Al8 As1 P1 Sb6 in Amm2, no. 38 was studied in PET-OMAD-S+D3(BJ) (machine-learned potential), where its longitudinal sound velocity v_l (polycrystalline) equals 4.887 km/s, its isotropic aggregate V_S equals 2.668 km/s and its θ_D from the mean sound velocity equals 298.3 K. Ge13 Si3 in Cm, no. 8 was studied in GFN1-xTB (tight binding), where its computed max. energy gap near E_F equals 0.219 eV and its computed energy gap between occupied and unoccupied states equals 0.219 eV. A two-dimensional structure of Bi1 Nb1 O6 Sn2 in R3, no. 146 (1-layer-thick film) was studied in rev-vdW-DF2, where its heat of formation equals -1.8 eV per atom. Sn substituting for In in In2GaAs3 in I-4m2 (10% Sn) was studied in DFT-PBE, where its a equals 4.280 Å, its cell parameter along the c axis equals 18.27 Å, its average bond length at the dopant site (4 nearest neighbors) equals 2.682 Å and its volume change per atom equals 0.968 %. The (1 0 0) surface of In1 La2 Ni2 in P4/mbm, no. 127 (7.5 Å slab) was studied in DFT (LDA), where its density of states within about 0.2 eV of the Fermi energy equals 0.734 states/eV per atom. Within DFT-HSE06, a sheet of BiSbSeTe2 in R3m (3 layers) is found to have a computed E_gap of 0.3 eV. The (0 1 0) surface of Co1 Rh1 in Amm2, no. 38 (7.4 Å slab) was studied in DFT-PBEsol, where its surface energy γ equals 2.7 J m⁻². Within DFT-PBEsol, Pt3 Ru1 in Pm-3m, no. 221 is found to have a density of states within about 0.4 eV of the Fermi energy of 1.418 states/eV per atom, a direction-averaged Drude plasma frequency of 7.650 eV, a ρ_0λ averaged over transport directions of 4.345 10⁻¹⁶ Ω m² and an enthalpy of mixing ΔH_mix with respect to pure Fm-3m platinum and Fm-3m ruthenium of 34.55 meV per atom. Within DFT-PBE, the (100) surface of NaLaCd4P4 in P2/m (21.0 Å film) (remark: doubtful: it includes the strain energy of another functional's geometry) is found to have a surface energy γ of 0.4 J m⁻². Ge3 S1 Se1 Te1 in P3m1, no. 156 was studied in PET-OMAD-S (machine-learned potential), where its heat of formation equals -0.2 eV per atom. Within HSE06@PBE, 2H-SnS2 in P-3m1 is found to have a computed max. energy gap near E_F of 2.150 eV and a computed energy gap between occupied and unoccupied states of 2.150 eV. When it is measured, the band gap is 2.28 eV (single crystal, XPS and inverse photoemission). Within PBE+D3(BJ), a two-dimensional structure of Ga2 Se1 Te1 in Cm, no. 8 (1-layer-thick film) is found to have a harmonic average of the effective mass of holes over crystal directions of 0.371 m_0.